Formula	Symmetry	System	Theory	Remark	Result	expt.
Cu7InO4	No. 10	-	GGA-PBE	doubtful: the gap is so narrow that the bands may be inverted	mh* (harmonic average over directions) 0.966 m0	-
GaSc5Y2N8	No. 123	-	RPBE	-	calculated minimum direct band gap 0.214 eV	-
In3Ag5S4	Cm	-	GGA-PBEsol	-	mean first-shell distance ⟨R⟩ for the S site 2.459 Å	-
InBBi2	No. 160	-	GGA-PBEsol	-	D(E) averaged from about 0.2 eV below to about 0.2 eV above EF 0.502 states/eV per atom; mean Fermi velocity ⟨vF⟩ 6.825 10⁵ m/s	-
CrCs2Cl4	No. 139	(001) biaxial strain, ε = -1%	GGA-PBE	-	average volume per atom 32.4 Å³ per atom	-
δ3-MoN	-	-	GGA-PBEsol	-	heat of formation -0.64 eV per atom	MoN (phase not stated): formation enthalpy = -70 kJ/mol, or -0.363 eV/atom
Ta2AsP	No. 44	under uniaxial strain of +2.25% in the [100] direction	GGA-PBE	doubtful	D(E) averaged from about 0.2 eV below to about 0.2 eV above EF 0.138 states/eV per atom	-
Mg2SiO4	Fd-3m	-	HSE06+D3(BJ)	-	calculated energy band gap 6.81 eV	Mg2SiO4 (forsterite, Pnma): band gap = 8.7 eV (300 K, normal-incidence specular reflectance)
IrWO6	No. 123	-	DFT-LDA	doubtful: it includes the strain energy of another functional's geometry	heat of formation -1.64 eV per atom	-
SrPbZr2O6	P4/mmm	on the lattice of SrCaZr2O6	r2SCAN+rVV10	-	electron band mass 0.82 m0	-
ZrHf3O8	C222	-	GGA-PBE	doubtful	mh* (harmonic average over directions) 1.899 m0	-
In2W2PSi	No. 38	-	PET-OMAD-S (machine-learned potential)	doubtful: it includes the strain energy of another functional's geometry	heat of formation 0.01 eV per atom	-
MoVTaO8	No. 8	at a pressure of 2.5 GPa	r2SCAN meta-GGA	-	mh* (harmonic average over directions) 2.180 m0	-
MgZn3O4	Pmm2	+1.5% biaxial strain in the (001) plane	GGA-PBE	doubtful	mh* (harmonic average over directions) 0.616 m0	-
AgAl	No. 166	-	GGA-PBEsol	-	average volume per atom 16.2 Å³ per atom	-
Cd5S3SeTe	No. 44	-	MACE-MPA-0 (machine-learned potential)	-	average volume per atom 28.9 Å³ per atom	-
AlYO3	No. 74	-	GGA-PBEsol	-	calculated energy band gap 4.34 eV	-
Hg2AsCl	No. 160	-	r2SCAN+rVV10	doubtful: it includes the strain energy of another functional's geometry	heat of formation -0.20 eV per atom	-
GeS	No. 72	-	rVV10	-	average volume per atom 23.3 Å³ per atom	GeS (Pnma): volume = 20.48 Å³/atom (diffraction)
beta-Mg2P2O7	-	(001) biaxial strain, ε = +0.8%	GGA-PBEsol	-	unit cell dimension a 6.499 Å; cell parameter along the b axis 8.369 Å; cell parameter along the c axis 4.485 Å; mass density 3.119 g/cm3; average nearest-neighbor distance ⟨dNN⟩ 1.631 Å; d_min(P–first shell) 1.531 Å	unstrained Mg2P2O7 (monoclinic, P21/c): density = 3.058 g/cm³
ScYbSb4	No. 38	-	LDA (VWN)	-	D(E) averaged from about 0.2 eV below to about 0.2 eV above EF 0.737 states/eV per atom	-
Zr2PbBaO6	No. 123	under uniaxial strain of -4.5% in the [110] direction	DFT-LDA	-	unit cell dimension a 4.091 Å; cell parameter along the c axis 8.331 Å; mass density 7.437 g/cm3; average nearest-neighbor distance ⟨dNN⟩ 2.203 Å; d_min(Zr–first shell) 2.045 Å; longest center-to-vertex distance in the Zr coordination polyhedron 2.104 Å	-
Ta3VS10	Pm	-	GGA-PBEsol	-	average volume per atom 26.4 Å³ per atom	-
tetragonal HfO2	-	-	optB88-vdW	without LO-TO splitting	highest-frequency Γ mode without LO–TO splitting 648 1/cm	HfO2 (monoclinic, P21/c): highest zone-centre phonon = 774 cm⁻¹ (highest Raman-active mode, Raman spectroscopy)
vacancy-ordered double perovskite PtCs2Cl6	-	(001) biaxial strain, ε = +1.5%	GGA-PBEsol	-	electron band mass 0.84 m0	-
InScN2	No. 166	under uniaxial strain of +3% in the [1-100] direction	PET-MAD-S 1.6 (machine-learned potential)	-	average volume per atom 12.1 Å³ per atom	-
Co4N	Pm-3m	-	WC	-	D(E) averaged from about 0.2 eV below to about 0.2 eV above EF 1.329 states/eV per atom; spin polarization near the Fermi level -77.00 %; max. atomic spin moment ms 1.874 μB	Co4N (Pm-3m): ordered moment = 1.43 μB (film, for Co, 300 K, XMCD)
Al2GaInO6	No. 146	-	GGA-PBE	-	calculated minimum direct band gap 3.106 eV	-
NiPtMnFe	No. 47	-	GGA-PBEsol	not the ground state	mass density 12.47 g/cm3; average nearest-neighbor distance ⟨dNN⟩ 2.566 Å; unit cell dimension a 3.628 Å; cell parameter along the b axis 3.630 Å; cell parameter along the c axis 3.686 Å; ⟨dNN⟩ (Mn site, 12-fold coordination) 2.580 Å	-
Ta2WMo3C6	Cm	+1.5% uniaxial strain along [001]	GGA-PBE	-	D(E) averaged from about 0.4 eV below to about 0.4 eV above EF 0.464 states/eV per atom; total energy per atom referenced to zero strain 2.348 meV/atom; σ (uniaxial, tension positive) 5.245 GPa	-
AgLi3Cl3Br	No. 107	under uniaxial strain of -2% in the [110] direction	HSE06@PBE	-	calculated minimum direct band gap 4.794 eV	-
In2PN	No. 160	at a pressure of 1 GPa	GGA-PBE	-	average volume per atom 20.7 Å³ per atom	-